DFT results

Crystal & Symmetry & Case & measured & Method & Remark & Result \\
\hline
Al4N5H3 & P3 & - & - & DFT-r2SCAN & - & incompressibility 87 GPa \\
cubic Cu3 Na1 O12 Ti4 & Im-3 & - & - & DFT-r2SCAN & - & formation energy from the elements -2.4 eV/atom \\
oxammite ((NH$_4$)$_2$C$_2$O$_4$·H$_2$O) & - & - & volume = 8.12 Å³/atom (diffraction) & DFT-r2SCAN & - & average volume per atom 8 Å³ per atom \\
cubic ordered Cs$_{0.5}$K$_{0.5}$Si & P23 & - & - & DFT-HSE06 & - & calculated E$_g$ (direct) 1.75 eV \\
monoclinic Li2 N9 Sc3 Zr5 & Pm & - & - & DFT-r2SCAN & - & net magnetization 0.0 μB/atom \\
tetragonal Re1 Si1 W5 & P4/nmm & - & - & DFT-r2SCAN & - & net magnetization 0.0 μB/atom \\
tetragonal N1 O1 Y2 & I4$_1$/amd & - & - & r2SCAN+rVV10 & - & surface energy γ of the lowest-energy face in its most stable termination 1.40 J m-2; work function of the most stable termination of the lowest-energy surface 2.93 eV \\
monoclinic Ge4 Ta2 W1 Y2 & P2$_1$/c & - & - & DFT-r2SCAN & - & ρ 10.27 g/cm3; formation energy with respect to competing phases 17 meV atom⁻¹; atomization energy per atom 5.90 eV/atom; electronic density of states at the Fermi level N(E$_F$) 0.15 per eV per atom \\
SiN & Pnnm & neutral Si vacancy & - & DFT-r2SCAN & - & net magnetic moment of the vacancy supercell relative to the pristine supercell 0.00 Bohr magnetons \\
orthorhombic Ba1 La1 N1 O3 Si1 & P2$_1$2$_1$2$_1$ & - & - & an estimate of Ce³⁺'s light (r2SCAN+U ΔSCF and a learned potential's force constants) & - & estimated Ce³⁺ Stokes shift 0.42 eV; estimated FWHM of each of the two Ce³⁺ emission bands at 300 K 260 meV \\
triclinic S2 Sc1 & P-1 & - & - & DFT-r2SCAN & - & formation energy from the elements -1.8 eV/atom \\
tetragonal Cl18 Rh2 Ti3 & I4$_1$22 & - & - & r2SCAN+U & - & incompressibility 16 GPa \\
trigonal Ni2 O12 Th7 & P-3m1 & - & - & DFT-r2SCAN & - & formation energy from the elements -3.6 eV/atom \\
hexagonal S6 Ta3 Ti1 & P6$_3$22 & - & - & r2SCAN+rVV10 & the magnetic order is undecided & net magnetization 0.1 μB/atom \\
cubic Li1 Pt3 & Pm-3m & - & - & DFT-r2SCAN & - & net magnetization 0.0 μB/atom \\
cubic Al1 Cu4 & P2$_1$3 & - & - & DFT-r2SCAN & - & calculated band gap E$_g$ 0.0 eV \\